First-principles data

| Crystal | Space group | System | Functional | Theoretical band gap [eV] | expt. |
|---|---|---|---|---|---|
| BeHg3Te4 | I-42m | - | r2SCAN+SOC | 0.18 | - |
| In2Al2P3As | Amm2 | on the lattice of In2Al2P3Sb | DFT-r2SCAN | 1.46 | - |
| Sr2SbBr | R-3m | - | DFT-HSE06 | 1.60 | - |
| LaRh2Pd4 | I4/mmm | - | r2SCAN+SOC | 0.00 | - |
| MgTe | R-3m | +1% uniaxial strain along [11-20] | vdW-DF | 2.37 | unstrained MgTe (F-43m): band gap = 3.6 eV |
| SrCa2PbTeSe3 | Pm | - | DFT-PBEsol | 2.02 | - |
| WHfTaC3 | Imm2 | - | HSEsol | 0.00 | - |
| WRu3Al2 | P4/mmm | -2% biaxial strain in the (100) plane | vdW-DF3-opt1 | 0.00 | - |
| Nb3Ni | Pm-3n | on the lattice of Nb3Pt | DFT-HSE06 | 0.00 | - |
| Be2Cd2S3Se | P3m1 | - | evGW@r2SCAN | 2.55 | - |
| Ba2Cd2Cu4ZnHg | C222 | - | BEEF-vdW | 0.00 | - |
| La2TiNbGe2 | P-4m2 | +1% biaxial strain in the (001) plane | DFT-PBEsol | 0.00 | - |